First-principles data

## TiCrCoNiSb₂ (space group R3m), 1/1 superlattice
PBEsol results
volume: 16.5 Å³ per atom

## Zn4TeSeS2 (space group Pm), 2 + 2 superlattice
Stillinger-Weber (force field) results
volume: 22.9 Å³ per atom

## CaBr2 (space group Fm-3m)
PW91 results
volume: 30.6 Å³ per atom
measured: CaBr2 (Pnnm): volume = 32.74 Å³/atom (diffraction)

## ThSiTe (space group I4/mmm)
SevenNet-0 (machine-learned potential) results
volume: 26.8 Å³ per atom

## Co₂Ni₂SiGe₃ (space group Pm), 1/1 superlattice
PBEsol results
volume: 12.6 Å³ per atom

## WMoSe₂S₂ (space group P-6m2), 2/2 superlattice
PET-OMAD-S+D3(BJ) (machine-learned potential) results
volume: 17.5 Å³ per atom

## CaAl2PbSi (space group P3m1)
PBE results
volume: 24.5 Å³ per atom

## CuGaO₂ (space group P3m1)
MACE-MPA-0 (machine-learned potential) results
volume: 12.7 Å³ per atom
measured: CuGaO2 (R-3m): volume = 11.32 Å³/atom (diffraction)